HSE06 predicts that ordered Cd0.5Hg0.5S0.25Se0.75 (P3m1, No. 156) has a calculated smallest valence-to-conduction band gap at the same k-point of 0.559 eV and a directional harmonic mean hole mass ⟨1/m_h*⟩⁻¹ of 0.171 m_e.

PBEsol gives ordered Mg0.75Zn0.25SiAs2 (P1, No. 1) a calculated band gap of 1.1 eV.

r²SCAN predicts that A15 Mo3Sn has a lattice parameter a of 5.099 Å, a calculated density of 10.18 g/cm^3 and an avg. NN distance r_NN of 2.625 Å. As measured, it has a = 5.094 Å.

PBEsol gives Ti2VC2Si (P63mc) a N(E) within ~0.4 eV of E_F of 0.395 states/eV per atom, a G_Hill of 137.3 GPa, a Hill-averaged Young's modulus of 338.9 GPa, a stiffness matrix element C11 of 357.5 GPa, a stiffness matrix element C12 of 118.6 GPa and a stiffness matrix element C13 of 146.2 GPa.

r²SCAN gives MgTi2Mo (P4/mmm) a volume of 18 A^3/atom.

PBEsol gives Sc2Ge (scandium germanide) (P63/mmc, No. 194) an enthalpy of formation of -0.7 eV/atom.

HSE06 gives Zn2SiO4 (Pbam) a calculated smallest valence-to-conduction band gap at the same k-point of 4.309 eV. In experiments on Zn2SiO4 (willemite, R-3), the band gap is 5.4 eV.

PET-OMat-S (machine-learned potential) gives intermetallic MgScMn2Al (I-4m2, No. 119) a volume of 17 A^3/atom.

r²SCAN predicts that S2 Te1 Zn3 (I-4m2, No. 119) (-0.5% uniaxial strain along [001]) has an average transverse strain of 0.166 %.

r2SCAN+D3(BJ) gives Hf3SnSe6Te2 (P2/m) an enthalpy of formation of -1.1 eV/atom.

MACE-MPA-0 (machine-learned potential) predicts that intermetallic MgAgSn (P63/mmc, No. 194) has a lowest zone-center optical phonon frequency (negative if imaginary) of -30.84 1/cm.

r²SCAN predicts that ordered Sc1.5Ga0.5YN3 (P-6m2, No. 187) has an ε_∞ (isotropic average) of 6.676 and a directionally averaged long-wavelength refractive index of 2.584.

LDA predicts that L12 Pt3Ag (+2.4% biaxial strain in the (001) plane) has a volume of 15 A^3/atom. When unstrained Pt3Ag (Pm-3m) is measured, the volume is 14.83 Å³/atom (diffraction).

PBEsol gives RbHS (P21/m) (on the lattice of CsHS) a calculated smallest valence-to-conduction band gap at the same k-point of 2.770 eV.

HSE06 predicts that intermetallic Zr2TiNi (P4/mmm, No. 123) (remark: without LO-TO splitting) has a top zone-centre optical mode of 244 1/cm.

r²SCAN predicts that Cu2HgPbS4 (copper mercury lead sulfide) (I-42m, No. 121) (+1% biaxial strain in the (001) plane) has a lowest zone-center optical phonon frequency (negative if imaginary) of 45.07 1/cm.

r²SCAN predicts that CsRbCd2P2 (P4mm) has a directional harmonic mean hole mass ⟨1/m_h*⟩⁻¹ of 0.521 m_e.

PBEsol predicts that B1 Ba1 F1 O3 Zn1 (P-6, No. 174) (+1% biaxial strain in the (11-20) plane) has a ΔE vs. the undeformed cell of 1.126 meV/atom and an average in-plane stress (tensile positive) of 1.323 GPa.

PET-OMAD-S (machine-learned potential) predicts that α-strontium metasilicate (C2/c, No. 15) (remark: without LO-TO splitting) has a top zone-centre optical mode of 1110 1/cm.

PBEsol gives intermetallic Nb10CoIr (C2/m, No. 12) (remark: doubtful: the cell and its end members may not have kept one structure) a ΔE_mix vs. Cmmm Nb5Ir and Cmmm Nb5Co of -1.304 meV/atom.

HSE06 gives ZrNbMo2Ge2 (P4mm) a N(E) within ~0.2 eV of E_F of 0.496 states/eV per atom.

PBEsol+SOC gives intermetallic MgHfPtZn (F-43m, No. 216) a N(E) within ~0.2 eV of E_F of 0.443 states/eV per atom and an average Fermi velocity of 3.973 10⁵ m/s.

r²SCAN predicts that intermetallic LaAg2Al2 (I4/mmm, No. 139) (+0.75% biaxial strain in the (110) plane) has a N(E) within ~0.2 eV of E_F of 0.574 states/eV per atom, a ΔE vs. the undeformed cell of 0.885 meV/atom and an average in-plane stress (tensile positive) of 0.839 GPa.

TM gives TiFeO3 (Amm2) an enthalpy of formation of -2.2 eV/atom. Measurements on TiFeO3 (trigonal, R-3) find a formation enthalpy of -1237.6 kJ/mol, or -2.5654 eV/atom (298 K).